Computed values

formula, symmetry, system, theory, remark, result, measured
NaCdPSe4, I-4, -, HSE06, -, calculated electronic band gap 2.97 eV, -
La4Pt4MgCd, C2/m, -, PBEsol, -, mean atomic volume 23.1 Å3/atom, -
As4Se4Br3Cl, Cm, -, PBEsol+D3(BJ), doubtful: it includes the strain energy of another functional's geometry, ΔH_f -0.41 eV/atom, -
δ-TaNO, -, -, LDA, -, ΔH_f -2.20 eV/atom, -
NaCl-type indium arsenide, -, +1% (001) biaxial strain, HSE06, -, softest optical mode frequency at q = 0 (negative if unstable) 94.99 cm^-1, -
MgB2C2, Pnnm, -, HSE06, -, calculated electronic band gap 2.27 eV, -
YAgS2, P-42_1m, -, LDA, -, mean atomic volume 20.4 Å3/atom, -
W3MoGeSi7, P4mm, -, PBEsol, without LO-TO splitting, ω_max(Γ) 442 cm^-1, -
indium vanadate, Cmcm, -, r2SCAN, -, maximum first-shell bond length around vanadium 1.773 Å, -
Ta2AlC MAX phase, -, -, HSE06, without LO-TO splitting, ω_max(Γ) 695 cm^-1, -
NaCuHgGeSSe3, P1, -, r2SCAN, -, mean atomic volume 24.8 Å3/atom, -
CsRbSn2O3, R-3m, -1.6% biaxial strain in the (10-10) plane, r2SCAN+D3(BJ), -, mean atomic volume 23.8 Å3/atom, -
Ba2WAlO6, Fm-3m, -, LDA, -, DOS near E_F (about ±0.4 eV) 0.419 states/eV per atom, -
Se, C2/m, at 4 GPa, r2SCAN+D3(BJ), -, mean atomic volume 22.6 Å3/atom, "Se (P21/c) at ambient pressure: volume 28.47 Å³/atom (173 K, diffraction)"
Fe5Al3, Im-3m, -, PBEsol+DMFT, -, calculated electronic band gap 0.00 eV, -
MgLa2GeO6, R-3, -, PBEsol, -, calculated electronic band gap 4.44 eV, -
Ba3Mg3SbAs2H3, R3, -, PBEsol, -, ΔH_f -0.82 eV/atom, -
Pb3ZnS4, Amm2, -, PBEsol, -, softest optical mode frequency at q = 0 (negative if unstable) -72.53 cm^-1, -
metacinnabar (mercury sulfide), -, "ε = +1% along [001], all other strain components zero", BLYP, -, elastic strain energy 0.321 meV/atom; stress along the uniaxial loading direction (positive for tension) 0.503 GPa, -
Sc4Zr2ZnGaC2, I4/mmm, -, HSE06, -, DOS near E_F (about ±0.4 eV) 0.265 states/eV per atom; arithmetic mean of the Voigt and Reuss shear moduli 100.0 GPa; Hill Young's modulus E_H 234.4 GPa; Γ-point frequency of the computational cell's topmost phonon branch 582.0 cm^-1; Hill-averaged Poisson ratio 0.172; polycrystalline longitudinal elastic wave velocity v_l 7.226 km/s, -
VPt5, Cmmm, -, rev-vdW-DF2, doubtful: it includes the strain energy of another functional's geometry, ΔH_f -0.35 eV/atom, -
PtNiO4, C2/m, -, SCAN+rVV10, -, hole effective mass (harmonic mean over directions) 1.177 m₀, -
Ba2CaAu, Amm2, -, r2SCAN, -, crystal density 4.757 g/cm^3; mean distance to the closest neighbouring atom 3.242 Å; unit-cell parameter a 4.239 Å; lattice parameter b 5.155 Å; unit-cell edge length c 16.35 Å; Ca-site bond length averaged over the 2 nearest neighbours 3.080 Å, -
YNi3Au2, P6/mmm, -, HISS, -, mean atomic volume 15.9 Å3/atom, -